When TiMoN₂ in P6̄m2 (external pressure of 4 GPa) is calculated with LDA, the volume is 9.2 Å³ per atom. When Sr3Sn2O7 in Cmcm is calculated with r2SCAN, the heat of formation is -2.61 eV atom⁻¹. Experiment gives Ga (Cmce) a highest zone-centre phonon of 246 cm⁻¹ (Raman scattering). When elemental gallium in Cmce is calculated with PBEsol (remark: without LO-TO splitting), the top zone-centre optical mode is 240 1/cm. We ran PBE+D3(BJ) on TaAsI in P3m1 and found that its volume is 23.4 Å³ per atom. When ordered MoS₀.₅Se₁.₅ in P6̄m2 is calculated with PBE+D3(BJ), the crystal density is 6.684 g/cc, the mean distance to the closest neighbouring atom is 2.496 Å, the a is 3.244 Å and the lattice parameter c is 25.14 Å. We ran PBE on TiPd₃Al₂ in P3̄m1 (remark: doubtful: it includes the strain energy of another functional's geometry) and found that its heat of formation is -0.77 eV atom⁻¹. When CdIn₂SiO₆ in P6̄m2 is calculated with SevenNet-l3i5 (machine-learned potential), the volume is 13.2 Å³ per atom. We ran PBE on Li₂CuInAs₂ in R3m (external pressure of 10 GPa) and found that its mean density of states in a window of roughly ±0.2 eV centred on EF is 0.037 states/eV per atom. We ran PBE on WSiC₂ in Pm (+0.5% uniaxial strain parallel to [010]) and found that its calculated band-gap energy is 0.00 eV. We ran PBE on Ni₅Ge₃ in C2/c (under biaxial strain of -1% in the (100) plane) and found that its volume is 12.5 Å³ per atom. We ran PBEsol on ZrCuSiAs in P4/nmm (under biaxial strain of -2% in the (001) plane) and found that its volume is 15.4 Å³ per atom. We ran RPBE on Sr₂SbF in P4/mmm and found that its electron effective mass is 0.17 m_e. When MoSi2-type Au₂Al in I4/mmm is calculated with r2SCAN (remark: without LO-TO splitting), the top zone-centre optical mode is 191 1/cm. As measured, CaZnGe2O6 (C2/c) has a volume of 12.01 Å³/atom (298 K, diffraction). When CaZnGe₂O₆ in P4/mmm is calculated with PBE, the volume is 10.7 Å³ per atom. When ordered Zr₀.₇₅Ti₀.₂₅Se₂ in Pmm2 is calculated with LDA, the calculated Eg^dir is 0.568 eV. When ordered MoS₀.₂₅Se₀.₇₅Te in Pm (-2.4% uniaxial strain parallel to [010]) is calculated with r²SCAN+rVV10, the longest Se bond length in the first coordination shell is 2.569 Å and the average strain perpendicular to the loading direction is 0.479 %. We ran LDA on indium(II) telluride in C2/m and found that its G_Hill is 18.44 GPa, its modulus of elasticity (Hill average) is 47.71 GPa and its isotropic Poisson ratio (VRH) is 0.294. When Rb2PdCl4 in P4/mmm is calculated with PBE, the calculated band-gap energy is 1.60 eV. We ran MACE-MPA-0 (machine-learned potential) on ZrTa₃WC₅ in Cm (under biaxial strain of +0.75% in the (010) plane) and found that its volume is 11.5 Å³ per atom. When anti-CdCl2-type Cs2O in R-3m (-1% biaxial strain in the (0001) plane) is calculated with PBEsol, the strain energy per atom is 0.695 meV per atom and the avg. in-plane stress (+ = tension) is -0.294 GPa. We ran PET-MAD-S 1.6 (machine-learned potential) on Sb4Te2Se in R-3m (remark: doubtful: it relaxed to a cell whose proportions differ from the given one's by over 8%) and found that its bulk elastic modulus is 21 GPa. When HfTiSi4 in Amm2 (-1% uniaxial strain along [100]) is calculated with PBEsol, the volume is 14.9 Å³ per atom. When Co₂NiPt₂CuAl₆ in Pmm2 (+2.4% uniaxial strain parallel to [001]) is calculated with optB86b-vdW, the mean density of states in a window of roughly ±0.4 eV centred on EF is 0.412 states/eV per atom. We ran PBEsol on ordered Ge₀.₅Si₀.₅O₂ in Cmmm (under biaxial strain of +2.4% in the (001) plane) and found that its longest Si bond length in the first coordination shell is 1.856 Å and its strain perpendicular to the (001) plane is -1.258 %.